Computed values

| Compound | Space group | Case | Functional | Remark | Polycrystalline transverse sound velocity [km s⁻¹] | θ_D from the mean sound velocity [K] | measured |
|---|---|---|---|---|---|---|---|
| MnHfSb₂ | No. 164 | - | HSE12 | - | 2.175 | 248.1 | - |
| MgCdZn₂Se₂S₂ | No. 8 | - | DFT-HSE06 | - | 2.297 | 267.3 | - |
| AgCdSbS₄ | No. 5 | atomic ordering with C2 symmetry | MACE-MPA-0 (machine-learned potential) | doubtful: it relaxed to a cell whose proportions differ from the given one's by over 8% | 1.238 | 137.7 | - |
| HfNbMo₂N₄ | No. 164 | P-3m1 configuration, 33% heteroatomic pairs | PET-OMat-S (machine-learned potential) | - | 3.731 | 563.5 | - |
| CoPt₄Ni₂Cu | No. 99 | - | DFT-r2SCAN | - | 2.433 | 342.4 | - |
| copper indium telluride (CuInTe₂) | No. 160 | - | DFT-r2SCAN | - | 1.792 | 191.8 | CuInTe2 (I-42d): transverse speed of sound 1.853 km/s (polycrystal, 295 K, ultrasonic pulse-echo), Debye temperature 191 K (calorimetric, low-temperature heat capacity) |
| VCu₃ | No. 59 | - | DFT-PBEsol | - | 2.946 | 432.0 | - |
| Ti4Ru3Cu | C2/m | - | PET-OMAD-S (machine-learned potential) | - | 3.026 | 417.7 | - |
| HfSiGe₂O₈ | No. 2 | P-1 configuration, 50% heteroatomic pairs | MACE-MPA-0 (machine-learned potential) | - | 4.346 | 668.7 | - |
| magnesium metagermanate (MgGeO₃) | No. 146 | R3 configuration, 88% heteroatomic pairs | rigid-ion Morse (force field) | - | 4.634 | 722.0 | MgGeO3 (ilmenite structure, R-3): transverse speed of sound 4.21 km/s (polycrystal) |
| CuGeF6 | P-3 | - | SevenNet-0 (machine-learned potential) | - | 2.220 | 306.7 | - |
| MgHg₂S₃ | No. 9 | - | DFT-r2SCAN | - | 1.692 | 194.7 | - |
| Mn₄FePtNi₄ | No. 99 | - | DFT-PBEsol | - | 2.342 | 342.4 | - |
| MoP2 | Cmc21 | - | DFT-r2SCAN | - | 4.786 | 641.4 | - |
| KAlTe₂ | No. 140 | - | DFT-r2SCAN | - | 1.850 | 190.7 | - |
| OsPt₄Ni₃ | No. 139 | - | DFT-r2SCAN | - | 2.246 | 315.4 | - |
| palladium monotelluride (PdTe) | No. 216 | - | DFT-r2SCAN | - | 0.687 | 78.03 | PdTe (NiAs-type hexagonal, P63/mmc): Debye temperature 213 K (single crystal, calorimetric, low-temperature specific heat) |
| MgZn₃Se₂Te₂ | No. 25 | - | DFT-PBEsol | - | 2.047 | 229.9 | - |
| sodium peroxide (NaO) | No. 64 | - | DFT (LDA) | - | 3.382 | 487.8 | - |
| Zn₂SbNi₃O₈ | No. 166 | - | DFT-r2SCAN | not the ground state | 3.343 | 507.1 | - |
| InAl₄P₄N | No. 44 | - | DFT-PBEsol | - | 3.844 | 477.8 | - |
| WRh3 | I4/mmm | - | DFT-HSE06 | - | 3.419 | 471.6 | - |
| Mg5FeNi2O8 | P4/mmm | - | DFT-r2SCAN | not the ground state | 4.768 | 748.1 | - |
| Ce₂CuO₄ | No. 139 | - | DFT-PBEsol | - | 2.972 | 422.3 | - |